Calculated properties

Task: estimate the r2SCAN result for Sr₂SiO₃(CO₃) in No. 4.
Answer: net magnetic moment μ 0.0 μB/atom

Q: What does r2SCAN+rVV10 give for CaCu₂O₂ in No. 141?
A: The cell volume per atom is 13 Å³/atom.

Q: What does r2SCAN give for CsAlF₄ in No. 88?
A: The ρ_calc is 3.29 g/cm3, the signed distance to the hull of all other phases (positive above) is 75 meV/atom and the cohesive energy (E_coh) is 4.88 eV per atom.

Task: estimate the r2SCAN+rVV10 result for Cs₃MnBr₅ in No. 193.
Answer: cell volume per atom 36 Å³/atom
Experimentally, Cs3MnBr5 (I4/mcm) has a volume of 39.83 Å³/atom (diffraction).

Task: estimate the r2SCAN result for stannite CuZn2InS4 in I-42m.
Answer: net magnetic moment μ 0.0 μB/atom

Task: estimate the r2SCAN+U result for La₂CuCoO₆ in No. 148.
Answer: ρ_calc 7.08 g/cm3 and signed distance to the hull of all other phases (positive above) 3 meV/atom

Task: estimate the r2SCAN result for Ca₂PF in No. 59.
Answer: ρ_calc 2.55 g/cm3, signed distance to the hull of all other phases (positive above) 23 meV/atom and cohesive energy (E_coh) 4.52 eV per atom

Q: What does r2SCAN give for EuWO₄Cl in No. 2?
A: The ρ_calc is 5.62 g/cm3 and the cohesive energy (E_coh) is 5.85 eV per atom.

Q: What does r2SCAN give for HfMn₆Sn₅Sb in No. 187?
A: The largest atomic magnetic moment is 3.47 Bohr magnetons, the magnetization is 0.00 T, the magnitude of the spin polarisation of the Fermi-level density of states is 0.0 % and the energy gain of the FM state over the most stable alternative spin configuration is -26.3 meV per magnetic atom.

Q: What does r2SCAN+U+rVV10 give for MnTi2Cl6 in C2/m?
A: The largest atomic magnetic moment is 4.48 Bohr magnetons, the magnetization is 0.00 T and the energy gain of the FM state over the most stable alternative spin configuration is -23 meV per magnetic atom.

Q: What does HSE06 give for Sillén-type BaBiO₂Br?
A: The theoretical Eg is 4.2 eV.

Task: estimate the r2SCAN result for HfPtGa in P63/mmc.
Answer: cell volume per atom 17 Å³/atom